Calculated properties

Crystal & Symmetry & System & experiment & Method & Remark & Result \\
\hline
ScPb$_{2}$NbO$_{6}$ & Amm2 & +2% biaxial strain in the (001) plane & - & PBEsol & - & lowest ω$_{opt}$(Γ) (< 0 if imaginary) 36.45 cm^-1; mean electronic dielectric constant ε$_{∞}$ 6.270; direction-averaged n(0) 2.504 \\
CoBr2 & - & sheet & - & MACE-MPA-0 (machine-learned potential) & - & average in-plane Young's modulus of the sheet 36.84 N/m \\
PbSrTi$_{2}$O$_{6}$ & P4mm & - & - & PBEsol & doubtful & harmonic mean of the directional hole effective masses 1.540 m₀ \\
Pb$_{2}$SSe & R$\bar{3}$m & - & - & PBEsol & - & atomic volume 27.0 Å³/atom \\
BiSbSTe$_{2}$ & Cm & -1.6% biaxial strain in the (100) plane & - & PET-OMat-S+D3(BJ) (machine-learned potential) & - & strain energy E$_{s}$ 2.609 meV/atom; average in-plane stress (tensile positive) -0.877 GPa \\
Mn$_{2}$AgAl & P4/mmm & spins alternating (100) planes & - & r²SCAN & - & N(E) within ~0.4 eV of E$_{F}$ 0.547 states/eV per atom; largest on-site spin moment 3.243 μ_B \\
zinc blende ScN & - & - & ScN (Fm-3m): electronic permittivity = 8.3 (film, spectroscopic ellipsometry), refractive index = 2.46 & PBE & - & mean electronic dielectric constant ε$_{∞}$ 6.613; direction-averaged n(0) 2.572; Δn (n$_{e}$ − n$_{o}$) 0.000 \\
PtSn$_{4}$ & Ccce & - & - & TPSS & - & N(E) within ~0.2 eV of E$_{F}$ 0.336 states/eV per atom \\
La$_{2}$ScAlO$_{6}$ & P4/mcc & - & - & SevenNet-0 (machine-learned potential) & - & atomic volume 12.3 Å³/atom \\
Rh$_{2}$Cu & I4/mcm & +1% biaxial strain in the (100) plane & - & PBE & - & cell length c 4.628 angstrom; crystal density 10.71 g/cm3; average nearest-neighbour interatomic distance 2.458 angstrom; shortest Cu–X distance (X in the first shell) 2.314 angstrom; largest Cu–ligand distance in the first coordination shell 2.570 angstrom; strain perpendicular to the (100) plane -1.737 % \\
Sr$_{2}$YSbO$_{6}$ & I4/m & - & - & PBE & doubtful & harmonic mean of the directional hole effective masses 2.453 m₀ \\
Li$_{2}$GeO$_{3}$ & Cmc2$_{1}$ & -0.5% biaxial strain in the (010) plane & unstrained Li2GeO3 (Cmc21): volume = 10.66 Å³/atom (diffraction) & PET-OMat-S+D3(BJ) (machine-learned potential) & - & atomic volume 10.5 Å³/atom \\
SnO & - & 2D sheet & - & r²SCAN & - & ionization energy 5.81 eV \\
InYO3 & P3m1 & - & InYO3 (P63cm): volume = 13.86 Å³/atom (diffraction) & PBEsol & - & atomic volume 12.8 Å³/atom \\
KAgBr2 & P-3m1 & - & - & PET-MAD-S 1.6 (machine-learned potential) & - & G$_{H}$ 8.68 GPa; E$_{Hill}$ 23.45 GPa; elastic stiffness coefficient c$_{11}$ 38.54 GPa; elastic stiffness coefficient c$_{12}$ 20.38 GPa; elastic stiffness coefficient c$_{13}$ 18.40 GPa; elastic stiffness coefficient c$_{33}$ 44.88 GPa \\
Co3Cu & I4/mmm & +1.6% biaxial strain in the (110) plane, other dimensions held & - & PBEsol & - & calculated band gap 0.00 eV \\